Calculated properties

With r2SCAN+U, we obtain for NaVF3 in Cc a magnetic moment of 0.0 μB per atom.

Calculations on CuNb3Se6 in P-62m with r2SCAN+rVV10 (remark: the magnetic order is undecided) yield a max. atomic moment of 0.11 μ_B, a magnetic polarization J of 0.03 T, a magnitude of the spin polarization at the Fermi level of 22 % and an energy by which FM order is favored over the best competing order of 0.0 meV per magnetic atom.

With DFT (PBE), we obtain for V2B2N in R-3m, #166 an E_f of -0.8 eV per atom.

Calculations on Ti4TaMn2Si in I4/mcm, #140 (double counting: fixed, kelvin: 600) with PBEsol+DMFT at 600 K with a fixed double counting yield a magnetic-ion share of the DMFT DOS at the gap edge where that share is smaller (0 if gapless or if a wide band sets the gap) of 0.0 %.

Calculations on GeH in P-3m1 with r2SCAN+rVV10 yield an E_f of 0.1 eV per atom.

With r2SCAN meta-GGA, we obtain for T′-type La3Ni2O6 (remark: the magnetic order is undecided) a magnetic moment of 0.1 μB per atom.

Calculations on Ni5W2O12 in R-3 with r2SCAN+U yield a cell volume per atom of 10 Å³ per atom.

With r2SCAN+rVV10, we obtain for monoclinic MnSb2S4 a mean Li half-cell voltage on discharge to 0.05 V of 1.44 V, a Li storage capacity down to 0.05 V of 879 mAh/g and a volume change on Li uptake down to 0.05 V of 115 %.

Calculations on orthorhombic SiS2 with HSE06 hybrid DFT yield a calculated VBM–CBM gap of 3.8 eV.

With r2SCAN meta-GGA, we obtain for Mn2CoNi in Fm-3m, #225 a cell volume per atom of 12 Å³ per atom.

With HSE06 hybrid DFT, we obtain for Cu2CdI4 in I-42m, #121 a calculated smallest direct band-gap energy E_g,dir of 2.65 eV and a calculated band gap with SOC of 2.39 eV.

With r2SCAN+rVV10, we obtain for AgTcCl6 in Pc a max. atomic moment of 1.77 μ_B, a magnetic polarization J of 0.13 T, a magnitude of the spin polarization at the Fermi level of 100 % and an energy by which FM order is favored over the best competing order of 17.8 meV per magnetic atom.

With r2SCAN meta-GGA, we obtain for SrSnF6 in R-3, #148 a magnetic moment of 0.0 μB per atom.

Calculations on ZnHf(BO3)2 in R3, #146 with DFT (PBE) yield a density ρ of 5.86 g cm⁻³ and a cohesive energy E_c of 6.36 eV per atom.

Calculations on KMnAuCl6 in I-4, #82 with r2SCAN+U yield an E_f of -1.2 eV per atom.

Calculations on NaUVO6 in P2_1/c, #14 with r2SCAN meta-GGA yield a cell volume per atom of 14 Å³ per atom.

With r2SCAN meta-GGA, we obtain for TaNb2ReOs2 in P-3m1, #164 a density ρ of 16.11 g cm⁻³, an energy relative to competing phases of 41 meV per atom, a cohesive energy E_c of 7.73 eV per atom and a DOS at E_F of 0.73 per eV per atom.

Calculations on Mn3O4(OH)2 in C2/m, #12 with r2SCAN+U+rVV10 yield a magnetic moment of 0.0 μB per atom.

With r2SCAN+D4, we obtain for BPH2F6 in P2_1/m, #11 a cell volume per atom of 12 Å³ per atom.

Calculations on Na5RhO4 in C2/m, #12 with r2SCAN meta-GGA yield a magnetic moment of 0.0 μB per atom.

With HSEsol, we obtain for Mg3TeSe2 in R3m, #160 a magnetic moment of 0.0 μB per atom.

Calculations on RbCr2F6 in P4mm, #99 with r2SCAN+U yield an E_f of -2.9 eV per atom.

Calculations on KY(CO3)2 in P-6, #174 with r2SCANh yield an E_f of -2.3 eV per atom.

Calculations on Th3Cu4Sn2 in P-3m1 with r2SCAN meta-GGA yield an E_f of -0.4 eV per atom.

Calculations on CdMnOF2 in Cc with r2SCAN+U yield a max. atomic moment of 4.11 μ_B, a magnetic polarization J of 0.00 T and an energy by which FM order is favored over the best competing order of -26 meV per magnetic atom.

With r2SCAN meta-GGA, we obtain for Gd2SiO5 in P21/c an E_f of -3.6 eV per atom.

With an estimate of Ce³⁺'s light (PBEsol ΔSCF and a learned potential's force constants, scaled to measurement), we obtain for Cs2LiLuCl6 in Fm-3m, #225 an estimated Ce³⁺ 5d→4f emission energy of 3.50 eV.

Calculations on tetragonal PbVO3 with r2SCAN meta-GGA yield a density ρ of 7.44 g cm⁻³, an energy relative to competing phases of 24 meV per atom and a cohesive energy E_c of 5.33 eV per atom.

Calculations on CsPaS3 in P6_3/mmc, #194 with r2SCAN meta-GGA yield a calculated VBM–CBM gap of 1.4 eV.

Calculations on La2GaGe2 in Amm2, #38 with r2SCAN meta-GGA yield a max. atomic moment of 0.16 μ_B, a magnetic polarization J of 0.05 T, a magnitude of the spin polarization at the Fermi level of 10 % and an energy by which FM order is favored over the best competing order of 0.0 meV per magnetic atom.

With HSE06 hybrid DFT, we obtain for RbTlS in Pnma, #62 a calculated smallest direct band-gap energy E_g,dir of 2.45 eV.

With HSE06 hybrid DFT, we obtain for K2Ge4Se4S5 in P1, #1 a calculated VBM–CBM gap of 2.5 eV.